DFT results

## rhombohedral ErAlH6 [R-3m]
PBEsol results
ΔHf: -0.31 eV/atom

## cubic Fe12Co3Ni [Pm-3m]
LDA results
mean density of states in a window of roughly ±0.4 eV centred on EF: 0.857 states/eV per atom
electron spin polarization in an energy window around EF: -18.70 %
maximum atom-resolved spin moment: 2.590 Bohr magnetons

## NaCl-type PuSb, +2.25% biaxial strain in the (001) plane, other dimensions held
PBEsol+SOC results
magnetic moment: 2.34 μ_B/atom
measured: unstrained PuSb (Fm-3m): net moment = 0.335 μB/atom (by magnetisation measurements)

## Zr3NiGe2Si2 [Pmm2], at 5 GPa
PBEsol results
V/N: 16.2 Å³/atom

## Rb2TlPO4 [Imm2], on the lattice of K2TlPO4
G0W0+BSE results
binding energy of the lowest zero-momentum exciton: 0.959 eV
lowest bright exciton energy: 5.088 eV
energy at which optical absorption first reaches 10 per micrometre: 4.963 eV
optical reflectance for 589 nm light: 9.442 %
refractive index at 589 nm: 1.887

## orthorhombic Ti6Nb3FeCo2 [Cmmm]
r2SCAN results
mean density of states in a window of roughly ±0.4 eV centred on EF: 0.802 states/eV per atom
electron spin polarization in an energy window around EF: 5.12 %
maximum atom-resolved spin moment: 1.188 Bohr magnetons

## tetragonal BaSb5O8 [P4/m]
r2SCAN+D3(BJ) results
V/N: 16.6 Å³/atom

## orthorhombic Y2TaN3O [Immm]
HISS results
CBM effective mass: 0.27 m₀

## orthorhombic Au2GaSn2 [Cmc2_1], +1.2% uniaxial strain along [010]
MACE-MPA-0 (machine-learned potential) results
V/N: 25.2 Å³/atom

## RuIrNi3Al5 [P4mm], +2% biaxial strain in the (001) plane
PET-OMAD-S (machine-learned potential) results
V/N: 12.7 Å³/atom

## monoclinic NaLiMgZrSe4 [P2/m]
HSE06 results
cell length a: 6.712 Å
b: 3.895 Å
unit-cell parameter c: 7.057 Å
D_calc: 4.387 g/cm^3
⟨dNN⟩: 2.740 Å
interaxial angle β in the conventional cell: 108.8 °

## orthorhombic Sc2NbSbO8 [Cmmm], on the lattice of Sc2BiSbO8
r2SCAN results
vt (polycrystal): 4.400 km/s
elastic Debye temperature θD: 628.6 K

## cubic CuAg7 [Fm-3m]
r2SCAN results
mean density of states in a window of roughly ±0.2 eV centred on EF: 0.264 states/eV per atom

## monoclinic Ba2Pd2Ag [C2/c]
HSE12 results
mean density of states in a window of roughly ±0.2 eV centred on EF: 0.325 states/eV per atom

## rhombohedral Ti3FeTe6 [R-3]
PBEsol results
mean density of states in a window of roughly ±0.2 eV centred on EF: 0.658 states/eV per atom

## tetragonal Fe3ZnCd2 [P4/mmm]
LDA results
single-crystal elastic constant C13: 123.9 GPa
single-crystal elastic constant C33: 181.8 GPa
single-crystal elastic constant C44: 90.98 GPa
maximum atom-resolved spin moment: 2.474 Bohr magnetons
E_MCA (positive: easy axis, negative: easy plane): 0.060 meV per atom
magnetocrystalline anisotropy energy per unit volume (positive values favor an easy axis): 0.706 MJ/m³

## orthorhombic Lu2RhCuGe4 [Amm2], -1% uniaxial strain along [010]
PBEsol results
V/N: 17.7 Å³/atom

## tetragonal Na2SiMoN4 [I-4], +4.5% biaxial strain in the (001) plane, other dimensions held
HISS results
CBM effective mass: 1.18 m₀

## Ba3GeS4 [P4/mmm]
WC results
CBM effective mass: 0.27 m₀

## Al4PAsBiSb [Pm]
PET-MAD-S 1.6+D3(BJ) (machine-learned potential) results
bulk modulus B0: 60 GPa

## RhCo5Ni4 [P3m1], -0.75% biaxial strain in the (0001) plane
PBEsol results
calculated electronic band gap: 0.00 eV

## tetragonal RuRhCo2Al4 [I4/mmm]
HSE06 results
bulk modulus B0: 211 GPa

## mu-Nb6Co7 [R-3m], at 20 GPa
PET-OMat-S (machine-learned potential) results
V/N: 12.7 Å³/atom

## Ga4AlP5 [I-4m2], at 3 GPa
PBEsol results
remark: doubtful
refractive index at 193 nm: 1.153